Q: What does HSE give for AgHg2TlS4 [I-42m]?
A: The calculated largest energy gap near the Fermi level is 0.440 eV and the calculated energy separation between the highest filled and lowest empty states is 0.440 eV.

Q: What does r²SCAN give for the neutral H(i) defect in LaAu10Ag2 [P-1, #2] (supercell of 26 atoms)?
A: The D(E) averaged from about 0.4 eV below to about 0.4 eV above EF is 0.289 states/eV per atom.

Q: What does GGA-PBEsol give for Hf2Ga2Al [Fdd2, #43] (remark: without LO-TO splitting)?
A: The highest optical phonon frequency at Γ is 371 cm-1.

Task: estimate the GGA-PBEsol result for MgSc2Au [P4/mmm].
Answer: D(E) averaged from about 0.4 eV below to about 0.4 eV above EF 0.733 states/eV per atom, shear modulus (VRH average) 48.41 GPa, aggregate Young's modulus Y (VRH) 121.5 GPa, C11 154.4 GPa, C12 20.91 GPa and C13 68.04 GPa

Q: What does WC give for the O(P) defect in B8 aluminum phosphide (1-in-24 replacement) (remark: doubtful)?
A: The D(E) averaged from about 0.4 eV below to about 0.4 eV above EF is 0.154 states/eV per atom.

Q: What does GGA-PBEsol give for the neutral Va(Cu) defect in NiCuAl4 [P-3m1, #164] (supercell of 24 atoms)?
A: The D(E) averaged from about 0.4 eV below to about 0.4 eV above EF is 0.406 states/eV per atom.

Q: What does HSEsol give for a (100) film of BaRuIrAs2 (about 8 Å thick, with Co for the outermost Ru)?
A: The net spin moment is 0.11 μ_B/atom.

Task: estimate the PBEsol+U result for the (10-10) face of alpha-uranium trioxide [P-3m1, #164] (thickness t = 19.5 Å).
Answer: calculated minimum vertical band gap 2.130 eV
Measurements on bulk UO3 (P21) find a band gap of 2.17 eV (experimental value quoted from Idriss).

Task: estimate the GGA-PBEsol result for the Ga(Zn) defect in Ba2PtCuZn6 [R-3m, #166] (1-in-18 replacement).
Answer: energy of substitution -0.34 eV

Q: What does SevenNet-l3i5 (machine-learned potential) give for GaAl4NAs4 [Cm]?
A: The bulk modulus K is 75 GPa.

Task: estimate the r²SCAN result for Pd7Cu2 [C2/m, #12].
Answer: bulk modulus K 180 GPa

Task: estimate the GGA-PBEsol result for a neutral P vacancy (next to 3 Al and 1 Ga) in In2GaAl3P6 [Pm] (24-atom cell, from the pure elements).
Answer: formation energy E_f 3.79 eV

Task: estimate the HSE06+D3 result for a sheet of In2GaTeSe2 [Cm] (1 layer) (remark: doubtful).
Answer: IP 5.98 eV

Q: What does GGA-PBEsol give for In2Al2P3As [Fmm2, #42]?
A: The calculated largest energy gap near the Fermi level is 1.280 eV and the calculated energy separation between the highest filled and lowest empty states is 1.280 eV.

Task: estimate the optB88-vdW result for BaAgCuSb2 [P4/nmm].
Answer: calculated energy band gap 0.00 eV

Q: What does GGA-PBEsol give for the Zn(Ni) defect in Pd4NiCuSn2 [Pmmm, #47] (1-in-4 replacement)?
A: The energy of substitution is 0.29 eV.